Calculated properties

crystal, space group, case, functional, remark, result, experimental value
ordered Mg₀.₂₅Zn₀.₇₅S, "Pmm2, #25", -, HSE06 hybrid DFT, -, theoretical largest Eg near the Fermi energy 3.593 eV; theoretical energy of the lowest unoccupied state relative to the highest occupied state 3.593 eV, "Mg0.25Zn0.75S (alloy, P63mc): band gap = 3.95 eV (film, 300 K, optical transmission)"
Ge₈SSe₂Te₅, "P1, #1", -, HSE06 hybrid DFT, "doubtful: the cells may differ in a second way, such as a distortion that only some of them made, so their differences needn't come from the stated change", theoretical largest Eg near the Fermi energy 0.694 eV, -
Rb₂KTeH, "P4/mmm, #123", "neutral hydrogen vacancy, periodic cell with 40 atoms", TM, -, theoretical largest Eg near the Fermi energy 1.675 eV; theoretical energy of the lowest unoccupied state relative to the highest occupied state 0.585 eV, -
LiZrPdIn, "F4̄3m, #216", "lead incorporated on the indium sublattice, 1 of 8 replaced", r2SCAN+rVV10+SOC, -, theoretical largest Eg near the Fermi energy 0.703 eV; theoretical energy of the lowest unoccupied state relative to the highest occupied state 0.000 eV, -
Ba₆PtS₅, "C2/m, #12", -, HSE06 hybrid DFT, -, theoretical largest Eg near the Fermi energy 3.480 eV; theoretical energy of the lowest unoccupied state relative to the highest occupied state 3.480 eV, -
zinc-blende ZnS, "F4̄3m, #216", "tellurium incorporated on the zinc sublattice, 1 of 16 replaced", HSE06 hybrid DFT, -, theoretical largest Eg near the Fermi energy 2.249 eV; theoretical energy of the lowest unoccupied state relative to the highest occupied state 2.249 eV, "undoped ZnS (sphalerite, F-43m): band gap = 3.6 eV (at Γ)"
InGaAlN₃, "Cc, #9", -, HSE06 hybrid DFT, -, theoretical largest Eg near the Fermi energy 2.894 eV; theoretical energy of the lowest unoccupied state relative to the highest occupied state 2.894 eV, -
ScAlN2, R3m, -, AM05, -, theoretical largest Eg near the Fermi energy 2.688 eV; theoretical energy of the lowest unoccupied state relative to the highest occupied state 2.688 eV, -
AgCl (silver monochloride), "R3m, #160", -, DFT (PBEsol), -, theoretical largest Eg near the Fermi energy 1.040 eV; theoretical energy of the lowest unoccupied state relative to the highest occupied state 1.040 eV, AgCl (Fm-3m): band gap = 3.2 eV (298 K)
YGa2AlN4, Pmm2, -, HSE06 hybrid DFT, -, theoretical largest Eg near the Fermi energy 2.815 eV; theoretical energy of the lowest unoccupied state relative to the highest occupied state 2.815 eV, -
1T-hafnium(IV) selenide, "P3̄m1, #164", "tellurium incorporated on the hafnium sublattice, 11.1% Te-doped", HSE06 hybrid DFT, -, theoretical largest Eg near the Fermi energy 1.413 eV; theoretical energy of the lowest unoccupied state relative to the highest occupied state 1.413 eV, "undoped HfSe2 (CdI2-type layered hexagonal, P-3m1): band gap = 1.22 eV (single crystal, 300 K, optical absorption)"
CsCuSe₄, "P2₁2₁2₁, #19", "neutral argon interstitial, periodic cell with 48 atoms", r2SCAN+rVV10, -, theoretical largest Eg near the Fermi energy 1.241 eV; theoretical energy of the lowest unoccupied state relative to the highest occupied state 1.241 eV, -
KLa₂TaO₆, "R3, #146", -, HSE06 hybrid DFT, -, theoretical largest Eg near the Fermi energy 5.159 eV; theoretical energy of the lowest unoccupied state relative to the highest occupied state 5.159 eV, -
In₆AlP₅Sb₂, "P1, #1", -, HSE06 hybrid DFT, -, theoretical largest Eg near the Fermi energy 0.835 eV; theoretical energy of the lowest unoccupied state relative to the highest occupied state 0.835 eV, -
VSb2Se4, C2/m, "neutral Sb vacancy (site 1 of 2), 28-atom cell", HISS, doubtful, theoretical largest Eg near the Fermi energy 0.672 eV, -
ordered Ba₀.₂₅Sr₀.₇₅S, "Cmmm, #65", "phosphorus incorporated on the sulfur sublattice (next to 1 Ba and 5 Sr), 1 of 16 replaced", r2SCAN meta-GGA, -, theoretical largest Eg near the Fermi energy 1.438 eV; theoretical energy of the lowest unoccupied state relative to the highest occupied state 0.654 eV, -